At the PET-OMat-S (machine-learned potential) level, AuSbTe (space group C2/c, no. 15) shows a formation energy of -0.1 eV per atom. According to TPSS, ordered LaGe<sub>0.5</sub>Si<sub>0.5</sub> (space group Amm2, no. 38) (remark: doubtful: it includes the strain energy of another functional's geometry) has a formation energy of -0.8 eV per atom. At the PET-OMAD-S (machine-learned potential) level, WMo3C4 (space group P-6m2) shows a formation energy of -0.2 eV per atom. At the DFT (r2SCAN) level, MnNiGa (space group I4mm) (remark: doubtful) shows a formation energy of -0.3 eV per atom. According to DFT (PBEsol), YVOSe2 (space group C2/m) has a lowest optical phonon at the zone centre (negative if imaginary) of 75.35 cm⁻¹. According to DFT (PBEsol), LiTiPdIn (space group F-43m, no. 216) has an elastic constant C44 of 89.10 GPa, a Poisson's ratio (Hill average) of 0.286, a longitudinal speed of sound in a polycrystal of 5.147 km/s, a transverse speed of sound in a polycrystal of 2.816 km/s and an elastic Debye temperature of 374.7 K. According to PET-OMat-S (machine-learned potential), ScGa<sub>2</sub>Al<sub>2</sub>N<sub>5</sub> (space group R3m, no. 160) (biaxial ε<sub>∥</sub> = -1%, (0001) plane) has an energy relative to the unstrained cell of 2.943 meV/atom and a mean in-plane stress, positive in tension of -3.999 GPa. At the vdW-DF3-opt1 level, Li<sub>2</sub>CuAs (space group P6<sub>3</sub>/mmc, no. 194) shows a volume of 15 Å³ per atom. At the MACE-MPA-0 (machine-learned potential) level, LiHg2TlTe2Se2 (space group C2) shows a volume of 33 Å³ per atom. At the DD-r²SCANH level, In<sub>4</sub>AlGaN<sub>6</sub> (space group Pm, no. 6) (+1% strain applied along the [100] axis) shows a theoretical band gap of 1.4 eV. At the hybrid DFT (HSE06) level, Ga<sub>3</sub>BN<sub>3</sub>P (space group P3m1, no. 156) shows a theoretical smallest direct gap of 1.369 eV. According to DFT (r2SCAN), ordered Sn<sub>0.5</sub>Si<sub>0.5</sub>O<sub>2</sub> (space group I-4, no. 82) has a volume of 18 Å³ per atom. At the DFT (PBEsol) level, NaCaAt<sub>3</sub> (space group P6<sub>3</sub>/mmc, no. 194) (remark: without LO-TO splitting) shows a highest zone-center phonon frequency of 232 cm⁻¹. According to DFT (PBEsol), PtZnAg2 (space group P4mm) (on the lattice of PtAuAg2) has a resistivity at 300 K of 5 μΩ cm. According to DD-r²SCANH, baddeleyite-type TaNO (biaxial ε<sub>∥</sub> = -2%, (001) plane) has a theoretical band gap of 3.0 eV. Measurements on unstrained TaNO (P21/c) find a band gap of 2.5 eV (approximate value). According to hybrid DFT (HSE06), LiTiNO (space group P-6m2, no. 187) (at the lattice parameters of LiHfNO) has a theoretical smallest direct gap of 1.498 eV. At the BEEF-vdW level, PdGa<sub>5</sub> (space group P-62m, no. 189) shows a volume of 18 Å³ per atom. Measurements on PdGa5 (I4/mcm) find a volume of 17.33 Å³/atom (diffraction). At the DFT (r2SCAN) level, Sr<sub>2</sub>ScO<sub>3</sub>Cl (space group P4/nmm, no. 129) (+1.5% strain applied along the [110] axis) shows a lowest optical phonon at the zone centre (negative if imaginary) of 43.25 cm⁻¹, a mean electronic relative permittivity of 3.562 and a long-wavelength refractive index (mean over directions) of 1.887. At the DFT (r2SCAN) level, ordered Mg<sub>0.8</sub>Zn<sub>0.2</sub>S (space group R-3m, no. 166) shows a hole mass (harmonic mean over directions) of 0.971 m_e. At the r²SCAN+rVV10 level, Zn₂Rb₂OSeS (space group Cm, #8) (remark: doubtful: it includes the strain energy of another functional's geometry) shows an energy of mixing from Rb2Zn2OS2 and Rb2Zn2OSe2 in the C2/m structure of 4.933 meV/atom. At the hybrid DFT (HSE06) level, K<sub>2</sub>Ag<sub>2</sub>ThS<sub>4</sub> (space group C2/m, no. 12) (+0.8% strain applied along the [100] axis) shows a theoretical smallest direct gap of 2.436 eV, an energy relative to the unstrained cell of 0.348 meV/atom and a uniaxial stress, positive in tension of 0.544 GPa. According to HISS+SOC, Hf<sub>3</sub>MoSe<sub>5</sub>Te<sub>3</sub> (space group P3m1, no. 156) has a theoretical band gap of 0.0 eV. According to DFT (PBEsol), Mn<sub>2</sub>GeSiAs<sub>4</sub> (space group I-4, no. 82) (remark: not the ground state) has a formation energy of 0.1 eV per atom. At the hybrid DFT (HSE06) level, Ga<sub>3</sub>AlAs<sub>3</sub>N (space group R3m, no. 160) shows a theoretical band gap of 0.0 eV. According to HISS+SOC, BeZnI2Br2 (space group C2) (remark: doubtful: it includes the strain energy of another functional's geometry) has an energy of mixing from BeZnI4 and BeZnBr4 in the I222 structure of 1.272 meV/atom. According to DFT (PBEsol), CaZn<sub>2</sub>GaSi (space group I-4m2, no. 119) has a bulk modulus of 70 GPa. According to hybrid DFT (HSE06), Zn3PdCu4 (space group Im-3m) has a bulk modulus of 120 GPa. At the hybrid DFT (HSE06) level, Ag<sub>4</sub>CuNCl<sub>2</sub> (space group Immm, no. 71) (remark: doubtful: it includes the strain energy of another functional's geometry) shows a formation energy of 0.0 eV per atom. At the SCAN0 level, zinc-blende BP (space group F-43m) (-0.8% uniaxial strain along [001]) shows a volume of 11 Å³ per atom. Experimentally, unstrained BP (F-43m) has a volume of 11.77 Å³/atom (diffraction). According to DFT (PBEsol), Ca4AsSe2Cl (space group I4/mmm) (remark: doubtful) has a mean electron effective mass of 0.39 electron masses. According to optPBE-vdW, ordered Sn<sub>0.2</sub>Ge<sub>0.4</sub>Si<sub>0.4</sub> (space group Cm, no. 8) has a volume of 25 Å³ per atom. According to DFT (r2SCAN), NaYSeTe (space group I212121) (-0.8% biaxial strain in the (001) plane) has an energy relative to the unstrained cell of 0.522 meV/atom and a mean in-plane stress, positive in tension of -0.286 GPa.